DFT results

Crystal & Space group & System & Theory & Result & expt. \\
\hline
monoclinic C6H15N3O7 & No. 4 & - & rVV10 & a-axis length 7.586 Å; cell length b 5.467 Å; lattice constant c 12.78 Å; density ρ 1.517 g cm⁻³; average nearest-neighbor distance ⟨dNN⟩ 1.130 Å; interaxial angle β in the conventional cell 94.90 degrees & a = 7.851, b = 5.441, c = 12.806 Å (X-ray diffraction, on the paper's own axes) \\
hexagonal Co5Al & No. 189 & - & DFT (PBEsol) & a-axis length 4.294 Å; lattice constant c 4.022 Å; density ρ 8.318 g cm⁻³; average nearest-neighbor distance ⟨dNN⟩ 2.460 Å; shortest center-to-vertex distance in the Al coordination polyhedron 2.479 Å; longest Al bond length in the first coordination shell 2.485 Å & - \\
trigonal CdZn7O8 & No. 156 & (11-20)-plane biaxial strain: +2% & HSE06 hybrid DFT & a-axis length 3.324 Å; lattice constant c 21.83 Å; density ρ 5.667 g cm⁻³; average nearest-neighbor distance ⟨dNN⟩ 2.008 Å; shortest center-to-vertex distance in the Zn coordination polyhedron 1.987 Å; longest Zn bond length in the first coordination shell 2.016 Å & - \\
Cs2HfBr5I & I4mm & -2% biaxial strain in the (110) plane & HSE06 hybrid DFT & a-axis length 7.980 Å; lattice constant c 11.06 Å; density ρ 4.580 g cm⁻³; average nearest-neighbor distance ⟨dNN⟩ 2.921 Å; shortest center-to-vertex distance in the Cs coordination polyhedron 3.918 Å; longest Cs bond length in the first coordination shell 4.006 Å & - \\
rhombohedral Al3B4N7 & No. 160 & - & r2SCAN meta-GGA & a-axis length 2.810 Å; lattice constant c 48.25 Å; density ρ 3.356 g cm⁻³; average nearest-neighbor distance ⟨dNN⟩ 1.619 Å; shortest center-to-vertex distance in the B coordination polyhedron 1.520 Å; longest B bond length in the first coordination shell 1.708 Å & - \\
BaAu2Al2 & P4/nmm & - & r2SCAN meta-GGA & a-axis length 4.617 Å; lattice constant c 10.63 Å; density ρ 8.572 g cm⁻³; average nearest-neighbor distance ⟨dNN⟩ 2.822 Å; shortest center-to-vertex distance in the Au coordination polyhedron 2.636 Å; longest Au bond length in the first coordination shell 2.721 Å & - \\
trigonal thallium nitrite & No. 152 & (0001)-plane biaxial strain: -1.2% & HSE06 hybrid DFT & a-axis length 5.618 Å; lattice constant c 7.588 Å; density ρ 6.014 g cm⁻³; average nearest-neighbor distance ⟨dNN⟩ 1.657 Å; shortest center-to-vertex distance in the Tl coordination polyhedron 2.876 Å; longest Tl bond length in the first coordination shell 3.318 Å & unstrained TlNO2 (CsCl type, Pm-3m): density = 5.7 g/cm³ (single crystal, displacement in xylene); unstrained TlNO2 (P3121): a = 5.549, c = 7.323 Å (neutron powder diffraction) \\
orthorhombic TiTaPt2AlCu3 & No. 25 & - & r2SCAN meta-GGA & a-axis length 3.863 Å; cell length b 3.903 Å; lattice constant c 7.570 Å; density ρ 12.17 g cm⁻³; average nearest-neighbor distance ⟨dNN⟩ 2.593 Å; shortest center-to-vertex distance in the Al coordination polyhedron 2.580 Å & - \\
trigonal Cu2HfP2 & No. 164 & (0001)-plane biaxial strain: -0.5% & r2SCAN meta-GGA & a-axis length 3.763 Å; lattice constant c 6.156 Å; density ρ 8.085 g cm⁻³; average nearest-neighbor distance ⟨dNN⟩ 2.364 Å; shortest center-to-vertex distance in the P coordination polyhedron 2.292 Å; longest P bond length in the first coordination shell 2.652 Å & unstrained Cu2HfP2 (P-3m1): a = 3.799, c = 6.16 Å (powder) \\
FeCo3Pt & P21/m & at 4 GPa & r2SCAN meta-GGA & a-axis length 5.720 Å; cell length b 3.612 Å; lattice constant c 5.748 Å; density ρ 11.96 g cm⁻³; average nearest-neighbor distance ⟨dNN⟩ 2.455 Å; shortest center-to-vertex distance in the Co coordination polyhedron 2.428 Å & - \\
tetragonal SnHgZn2S4 & No. 121 & (001)-plane biaxial strain: -2% & HSE06 hybrid DFT & a-axis length 5.589 Å; lattice constant c 12.31 Å; density ρ 4.993 g cm⁻³; average nearest-neighbor distance ⟨dNN⟩ 2.441 Å; shortest center-to-vertex distance in the Zn coordination polyhedron 2.367 Å; longest Zn bond length in the first coordination shell 2.367 Å & - \\
tetragonal PbSeS & No. 127 & - & r2SCAN meta-GGA & a-axis length 6.323 Å; lattice constant c 7.670 Å; density ρ 6.893 g cm⁻³; average nearest-neighbor distance ⟨dNN⟩ 2.529 Å & - \\
tetragonal FeIr2Al4 & No. 139 & - & r2SCAN meta-GGA & a-axis length 5.842 Å; lattice constant c 5.866 Å; density ρ 9.093 g cm⁻³; average nearest-neighbor distance ⟨dNN⟩ 2.533 Å & - \\
L10 CoPt & P4/mmm & spins parallel & DFT (PBEsol) & a-axis length 2.656 Å; lattice constant c 3.661 Å; density ρ 16.33 g cm⁻³; average nearest-neighbor distance ⟨dNN⟩ 2.623 Å & CoPt (P4/mmm): a = 2.691, c = 3.684 Å (diffraction); CoPt (phase not stated): density = 15.7 g/cm³ (X-ray density) \\
trigonal TiMo2S8 & No. 164 & P = 1 GPa & r2SCAN+D3(BJ) & a-axis length 7.044 Å; lattice constant c 5.781 Å; density ρ 3.317 g cm⁻³; average nearest-neighbor distance ⟨dNN⟩ 2.186 Å; shortest center-to-vertex distance in the Ti coordination polyhedron 2.387 Å; longest Ti bond length in the first coordination shell 2.387 Å & - \\
IrAl8 & I4/mmm & -2.25% biaxial strain in the (110) plane & r2SCAN meta-GGA & a-axis length 8.334 Å; lattice constant c 3.831 Å; density ρ 5.097 g cm⁻³; average nearest-neighbor distance ⟨dNN⟩ 2.683 Å; shortest center-to-vertex distance in the Al coordination polyhedron 2.665 Å; longest Al bond length in the first coordination shell 2.884 Å & - \\
orthorhombic SnSi3O8 & No. 71 & -0.75% [100] uniaxial strain & r2SCAN meta-GGA & a-axis length 5.603 Å; cell length b 6.057 Å; lattice constant c 6.260 Å; density ρ 5.174 g cm⁻³; average nearest-neighbor distance ⟨dNN⟩ 1.793 Å; shortest center-to-vertex distance in the Si coordination polyhedron 1.751 Å & - \\
monoclinic Ga4Ge4Te3S & No. 6 & - & r2SCAN+D3(BJ) & a-axis length 6.879 Å; cell length b 3.988 Å; lattice constant c 11.79 Å; density ρ 5.149 g cm⁻³; average nearest-neighbor distance ⟨dNN⟩ 2.468 Å; interaxial angle β in the conventional cell 101.1 degrees & - \\
orthorhombic C18Br6 & No. 43 & - & r2SCAN+D3(BJ) & a-axis length 13.62 Å; cell length b 21.74 Å; lattice constant c 12.54 Å; density ρ 2.488 g cm⁻³; average nearest-neighbor distance ⟨dNN⟩ 1.431 Å; shortest center-to-vertex distance in the C coordination polyhedron 1.230 Å & a = 13.647, b = 21.689, c = 12.508 Å (150 K, diffraction, on the paper's own axes) \\
trigonal Hf4Se7Te & No. 156 & (0001)-plane biaxial strain: -1.5% & r2SCAN+D3(BJ) & a-axis length 3.718 Å; lattice constant c 25.33 Å; density ρ 7.636 g cm⁻³; average nearest-neighbor distance ⟨dNN⟩ 2.672 Å; shortest center-to-vertex distance in the Se coordination polyhedron 2.634 Å; longest Se bond length in the first coordination shell 2.662 Å & - \\
La2P & I4/mmm & -0.75% biaxial strain in the (001) plane & r2SCAN meta-GGA & a-axis length 4.359 Å; lattice constant c 17.13 Å; density ρ 6.301 g cm⁻³; average nearest-neighbor distance ⟨dNN⟩ 3.107 Å; shortest center-to-vertex distance in the La coordination polyhedron 3.082 Å; longest La bond length in the first coordination shell 3.201 Å & - \\
nickel & - & +1.5% [111] uniaxial strain & r2SCAN meta-GGA & a-axis length 3.488 Å; density ρ 9.191 g cm⁻³; average nearest-neighbor distance ⟨dNN⟩ 2.451 Å; shortest center-to-vertex distance in the Ni coordination polyhedron 2.451 Å; longest Ni bond length in the first coordination shell 2.481 Å; mean transverse strain ε_trans -0.329 % & unstrained Ni (cubic, Fm-3m): density = 8.9 g/cm³ (293 K); unstrained Ni (fcc, Fm-3m): a = 3.524 Å \\
rhombohedral PbCd4S5 & No. 160 & - & r2SCAN meta-GGA & a-axis length 4.186 Å; lattice constant c 53.72 Å; density ρ 4.993 g cm⁻³; average nearest-neighbor distance ⟨dNN⟩ 2.573 Å & - \\
triclinic Ni8PdAuSn2 & No. 2 & - & r2SCAN meta-GGA & a-axis length 4.512 Å; cell length b 5.985 Å; lattice constant c 6.518 Å; density ρ 10.85 g cm⁻³; average nearest-neighbor distance ⟨dNN⟩ 2.563 Å; shortest center-to-vertex distance in the Au coordination polyhedron 2.588 Å & - \\
CrIr3 & P63/mmc & +2.25% uniaxial strain along [0001] & DFT (PBEsol) & a-axis length 5.354 Å; lattice constant c 4.363 Å; density ρ 19.28 g cm⁻³; average nearest-neighbor distance ⟨dNN⟩ 2.654 Å; shortest center-to-vertex distance in the Cr coordination polyhedron 2.665 Å; longest Cr bond length in the first coordination shell 2.677 Å & - \\
tetragonal Ga2Al2NAs3 & No. 115 & (001)-plane biaxial strain: +2.25% & r2SCAN meta-GGA & a-axis length 3.903 Å; lattice constant c 10.46 Å; density ρ 4.501 g cm⁻³; average nearest-neighbor distance ⟨dNN⟩ 2.322 Å; shortest center-to-vertex distance in the As coordination polyhedron 2.423 Å; longest As bond length in the first coordination shell 2.435 Å & - \\
trigonal W3Se2Te4 & No. 156 & -0.8% [1-100] uniaxial strain & r2SCAN+rVV10 & a-axis length 3.438 Å; lattice constant c 21.56 Å; density ρ 9.135 g cm⁻³; average nearest-neighbor distance ⟨dNN⟩ 2.658 Å; shortest center-to-vertex distance in the Se coordination polyhedron 2.561 Å; longest Se bond length in the first coordination shell 2.569 Å & - \\
Mg2C & Fm-3m & +1% uniaxial strain along [111] & HSE06 hybrid DFT & a-axis length 5.421 Å; density ρ 2.528 g cm⁻³; average nearest-neighbor distance ⟨dNN⟩ 2.340 Å; shortest center-to-vertex distance in the C coordination polyhedron 2.340 Å; longest C bond length in the first coordination shell 2.368 Å; mean transverse strain ε_trans -0.243 % & unstrained Mg2C (cubic, Fm-3m): density = 2.503 g/cm³ \\
rhombohedral Sc4Pt2PdNi & No. 166 & P = 4 GPa & r2SCAN meta-GGA & a-axis length 4.567 Å; lattice constant c 22.37 Å; density ρ 9.062 g cm⁻³; average nearest-neighbor distance ⟨dNN⟩ 2.754 Å; shortest center-to-vertex distance in the Sc coordination polyhedron 2.744 Å; longest Sc bond length in the first coordination shell 3.226 Å & - \\
Pr2Zr2O5S2 & I4/mmm & +3% biaxial strain in the (001) plane & DFT (PBEsol) & a-axis length 4.082 Å; lattice constant c 23.25 Å; density ρ 5.217 g cm⁻³; average nearest-neighbor distance ⟨dNN⟩ 2.276 Å; shortest center-to-vertex distance in the O coordination polyhedron 1.951 Å; longest O bond length in the first coordination shell 2.103 Å & - \\
monoclinic indium oxide & No. 12 & P = 15 GPa & r2SCAN meta-GGA & a-axis length 13.29 Å; cell length b 3.237 Å; lattice constant c 8.138 Å; density ρ 8.045 g cm⁻³; average nearest-neighbor distance ⟨dNN⟩ 2.098 Å; shortest center-to-vertex distance in the O coordination polyhedron 2.031 Å & In2O3 (D5_3, Ia-3) at ambient pressure: density = 7.179 g/cm³ \\
tetragonal WCo2Zn & No. 123 & - & DFT (PBEsol) & a-axis length 2.692 Å; lattice constant c 6.638 Å; density ρ 12.67 g cm⁻³; average nearest-neighbor distance ⟨dNN⟩ 2.506 Å & - \\